monoclinic Ni₄AgPdSn₈ (space group No. 12) / r2SCAN / unit-cell edge length a 17.98 Å / lattice constant b 4.183 Å / unit cell dimension c 7.296 Å / mass density 8.542 g/cm^3 / average nearest-neighbor distance 2.615 Å / β (conventional cell) 97.59 deg
tetragonal strontium copper oxychloride (space group No. 139) / r²SCAN+rVV10 / unit-cell edge length a 3.951 Å / unit cell dimension c 15.60 Å / mass density 4.661 g/cm^3 / average nearest-neighbor distance 2.408 Å [observed: a = 3.972, c = 15.613 Å (K2NiF4-type body-centred tetragonal, 300 K, neutron diffraction)]
orthorhombic CH₃Cl₃Sn (space group No. 62), at 2 GPa / r²SCAN+D3(BJ) / unit-cell edge length a 6.083 Å / lattice constant b 9.008 Å / unit cell dimension c 9.775 Å / mass density 2.978 g/cm^3 / average nearest-neighbor distance 1.683 Å / min. C–1NN distance 1.083 Å [observed: CH3Cl3Sn (Pnma): a = 6.411, b = 9.564, c = 10.637 Å (293 K, diffraction, on the paper's own axes)]
rhombohedral RaSnCl₆ (space group No. 148) / HSE06 / unit-cell edge length a 9.619 Å / unit cell dimension c 8.469 Å / mass density 4.092 g/cm^3 / average nearest-neighbor distance 2.558 Å
rhombohedral MgCdZn₂O₄ (space group No. 160) / r2SCAN / unit-cell edge length a 3.291 Å / unit cell dimension c 32.98 Å / mass density 5.340 g/cm^3 / average nearest-neighbor distance 1.986 Å / min. O–1NN distance 1.941 Å / distance from oxygen to the furthest atom in its first coordination sphere 2.208 Å
trigonal Sn₂Zn₂TeSSe₂ (space group No. 156), at 2 GPa / r²SCAN+rVV10 / unit-cell edge length a 3.945 Å / unit cell dimension c 15.44 Å / mass density 5.473 g/cm^3 / average nearest-neighbor distance 2.544 Å / min. Se–1NN distance 2.698 Å / distance from selenium to the furthest atom in its first coordination sphere 2.706 Å
monoclinic ordered CdSe₀.₇₅Te₀.₂₅ (space group No. 8) / r2SCAN / unit-cell edge length a 16.32 Å / lattice constant b 4.421 Å / unit cell dimension c 7.635 Å / mass density 5.552 g/cm^3 / average nearest-neighbor distance 2.683 Å / β (conventional cell) 117.9 deg
trigonal Se (space group P3221) / r²SCAN+D3(BJ) / unit-cell edge length a 4.317 Å / unit cell dimension c 5.021 Å / mass density 4.854 g/cm^3 / average nearest-neighbor distance 2.384 Å / minimum distance from Se to any other atom 2.384 Å [observed: a = 4.364 Å (300 K), density 4.81 g/cm³ (hexagonal chains, 298 K)]